hcp yttrium
functional: rev-vdW-DF2
isotropic shear modulus: 26.2 GPa
isotropic Young's modulus: 65.2 GPa
isotropic Poisson's ratio: 0.242
elastic constant C12: 24.3 GPa
experiment: shear modulus 25.5 GPa (α), Young's modulus 63.5 GPa (hexagonal), Poisson's ratio 0.258 (hcp), C12 29.2 GPa (hexagonal, single crystal, 298 K)

rock-salt NaF [Fm-3m]
functional: SCAN
isotropic shear modulus: 36.5 GPa
isotropic Poisson's ratio: 0.238
experiment: shear modulus 30.7 GPa, Poisson's ratio 0.236 (NaCl structure, polycrystal, 298 K, Voigt-Reuss-Hill average of single-crystal constants, from single-crystal elastic constants)

α-GeTe [R3m]
functional: MS2
isotropic shear modulus: 36.2 GPa
isotropic Young's modulus: 85.4 GPa
isotropic Poisson's ratio: 0.179
elastic constant C11: 110 GPa
elastic constant C12: 16.7 GPa
elastic constant C13: 25.9 GPa
experiment: shear modulus 20 GPa (resonant ultrasound spectroscopy at room temperature), Young's modulus 58.5 GPa (rhombohedral, ceramic, 300 K, derived from ultrasonic sound velocities), Poisson's ratio 0.27 (resonant ultrasound spectroscopy at room temperature)

cubic AuIn₂ [#225]
functional: MS2
isotropic shear modulus: 24.5 GPa
isotropic Young's modulus: 66.5 GPa
isotropic Poisson's ratio: 0.356
elastic constant C11: 104 GPa
elastic constant C12: 62.9 GPa
elastic constant C13: 62.9 GPa

body-centered cubic potassium
functional: MS2
isotropic shear modulus: 1.29 GPa
isotropic Young's modulus: 3.47 GPa
isotropic Poisson's ratio: 0.339
elastic constant C11: 4.1 GPa
elastic constant C12: 3.3 GPa
elastic constant C13: 3.3 GPa
experiment: shear modulus 1.3 GPa (bcc), Young's modulus 3.6 GPa (bcc), Poisson's ratio 0.35 (bcc, 298 K, annealed), C11 4.16 GPa (6 K), C12 3.14 GPa (A2, single crystal, 298 K, adiabatic)

α-lithium oxide
functional: MS2
isotropic shear modulus: 74.9 GPa
isotropic Young's modulus: 175 GPa
isotropic Poisson's ratio: 0.170
elastic constant C11: 220 GPa
elastic constant C12: 22.9 GPa
elastic constant C13: 22.9 GPa
experiment: Young's modulus 140 GPa (ceramic), C11 216 GPa, C12 21.5 GPa (300 K, inelastic neutron scattering)

bcc sodium
functional: MS2
isotropic shear modulus: 2.86 GPa
isotropic Young's modulus: 7.66 GPa
elastic constant C11: 8.9 GPa
elastic constant C12: 7.4 GPa
elastic constant C13: 7.4 GPa
experiment: shear modulus 2.53 GPa (bcc, 298 K), Young's modulus 6.8 GPa (bcc), C11 7.39 GPa (cubic, single crystal, 299 K), C12 6.3 GPa (cubic, single crystal, 298 K, adiabatic)

Li [Im-3m]
functional: AM05
isotropic shear modulus: 4.35 GPa
isotropic Young's modulus: 11.8 GPa
isotropic Poisson's ratio: 0.353
elastic constant C11: 14.4 GPa
elastic constant C12: 12.8 GPa
elastic constant C13: 12.8 GPa
experiment: shear modulus 4.24 GPa (bcc, 298 K), Young's modulus 11.47 GPa (bcc, 83 K), Poisson's ratio 0.36 (bcc, 298 K), C11 13.5 GPa (bcc, 298 K), C12 11.4 GPa (300 K)